Calculated properties

Calculations on AlNbF8 [Amm2] with G0W0+BSE yield a binding energy of the lowest direct exciton of 2.820 eV, a reflectance at 589 nm of 3.187 % and a refractive index at 589 nm of 1.435.
With PET-OMat-S (machine-learned potential), we obtain for Nb7Mo [I4/mmm] an elastic constant C11 of 193.7 GPa, an elastic constant C12 of 196.2 GPa, an elastic constant C13 of 149.3 GPa, an elastic constant C33 of 236.7 GPa and an elastic constant C44 of -0.96 GPa.
With DFT (r2SCAN), we obtain for pyrochlore Lu2V2O7 [Fd-3m] (at 6 GPa) a volume of 10.8 Å³ per atom.
Calculations on CoNi2Zn [P4/mmm] with PET-OMat-S (machine-learned potential) yield a bulk modulus of 173 GPa.
Experiment gives CaMoO4 (tetragonal scheelite, I41/a) a band gap of 4.5 eV (single crystal, optical absorption). With hybrid DFT (HSE06), we obtain for calcium molybdate [P4/nbm] a computed band gap of 4.54 eV.
With DFT-LDA, we obtain for ordered Fe2Ga0.5Al2.5 [P4/mmm] (nonmagnetic calculation) (remark: doubtful: it includes the strain energy of another functional's geometry) an energy relative to the ferromagnetic start of 14.87 meV per Fe atom.
Calculations on YWN3 [C2/c] (at 7.5 GPa) with hybrid DFT (HSE06) yield a lattice constant a of 10.63 Å, a lattice constant b of 9.035 Å, a lattice constant c of 5.976 Å, a density of 7.657 g/cm³, a mean distance to the nearest neighbour of 1.908 Å and a shortest distance from W to its first shell of neighbours of 1.763 Å.
With r2SCAN+rVV10, we obtain for ZrVSe4 [P2/m] a mean distance from the V site to its 6 nearest neighbours of 2.550 Å.